Simulation summary

beryllium zinc sulfide (BeZnS2) (Cm, #8), (010)-oriented surface, 3.6 Å film | HISS | calculated band gap E_g 5.26 eV
cerium osmium silicide (CeOsSi3) (I4mm, #107), (100)-oriented surface, 6.2 Å film | r2SCAN+rVV10 | calculated band gap E_g 0.00 eV
Ca2CdSb2 (Pnma), (110) surface, 7.7 Å film | AM05 | calculated band gap E_g 0.59 eV
GaO (Immm), (010) surface, 9.9 Å film | r²SCAN | calculated band gap E_g 2.56 eV
BaMgPb (P4/nmm) | optB88-vdW | calculated band gap E_g 0.00 eV
MgHg2S3 (Cmc21) | HSE | calculated band gap E_g 1.71 eV
AuAlS2 (P42/m), (101) surface, 8.3 Å film | WC | calculated band gap E_g 2.60 eV
In4AlN3P2 (R3m), (11-20) surface, 3.7 Å film | r²SCAN | calculated band gap E_g 1.75 eV
Co4NiAl5 intermetallic (P4/mmm, #123) | HSE | calculated band gap E_g 0.00 eV
Ti5In6 intermetallic (Immm, #71) | r2SCAN+D3(BJ) | calculated band gap E_g 0.00 eV
lead iodide (Cmc2_1, #36) | HSE | calculated band gap E_g 2.95 eV [lab value: PbI2 (P-3m1): band gap 2.6 eV (300 K)]
Au2CuSn4 intermetallic (C2/m, #12), (001)-oriented surface, 5.9 Å film | GGA-PBEsol | calculated band gap E_g 0.00 eV
hafnium palladium phosphide (HfPd2P2) (P-3m1, #164) | GGA-PBEsol | calculated band gap E_g 0.00 eV
calcium manganese fluoride (CaMnF6) (C2/m, #12) | optPBE-vdW | calculated band gap E_g 2.38 eV
gold gallium telluride (AuGaTe3) (P-1, #2), (010)-oriented surface, 19.2 Å film | r²SCAN | calculated band gap E_g 0.15 eV
Hf3ZrO8 (Pm) | rMS-RPBEl | calculated band gap E_g 3.50 eV
HfS2Te2Zr (P2/m, #10), sheet, 2 layers | optB88-vdW | calculated band gap E_g 0.00 eV
molybdenum tantalum aluminum carbide (MoTa2AlC3) (Cm, #8) | BEEF-vdW | calculated band gap E_g 0.00 eV
NbVMn2 intermetallic, (110) film, about 10 Å thick | HSE | calculated band gap E_g 0.00 eV
Ca2Cu2Ga intermetallic (Immm, #71), (100)-oriented surface, 8.5 Å film | DFT-LDA | calculated band gap E_g 0.00 eV
ILi2O6Y (R-3, #148), (11-20)-oriented surface, 5.1 Å film | HSE | calculated band gap E_g 2.98 eV
indium selenide (In3Se) (R-3m, #166), (10-10)-oriented surface, 6.8 Å film | HSE | calculated band gap E_g 0.00 eV
TiVRuSn intermetallic (F-43m, #216), (110)-oriented surface, 4.4 Å film | HSE12s | calculated band gap E_g 0.00 eV
Al3As2In2P3 (Cm, #8), (010)-oriented surface, 8.1 Å film | HISS+SOC | calculated band gap E_g 2.24 eV
germanium diarsenide (Pbam, #55), sheet, 2 layers | r2SCAN+D3(BJ)-ATM | calculated band gap E_g 1.13 eV [lab value: bulk GeAs2 (Pbam): band gap 1.06 eV]
Y6Rh5Cu intermetallic (Cmmm, #65) | r²SCAN | calculated band gap E_g 0.00 eV
Hf2N2O (P21/m) | DFT-LDA | calculated band gap E_g 1.15 eV
Br5ClCs2Ir (I4mm, #107), (100)-oriented surface, 14.7 Å film | r2SCAN+D3(BJ)-ATM (remark: doubtful: the gap is so narrow that the bands may be crossed or inverted) | calculated band gap E_g 0.09 eV
titanium copper gallium nitride (Ti4CuGaN2) (P-6m2, #187), (11-20)-oriented surface, 5.9 Å film | HSE | calculated band gap E_g 0.00 eV
FeCo5Ni2 intermetallic (I4/mmm, #139), (100)-oriented surface, 6.9 Å film | GGA-PBEsol | calculated band gap E_g 0.00 eV
ZrRu intermetallic (Cmcm, #63) | HSE | calculated band gap E_g 0.00 eV
Pt3Pd2 (I4/mmm) | HSE | calculated band gap E_g 0.00 eV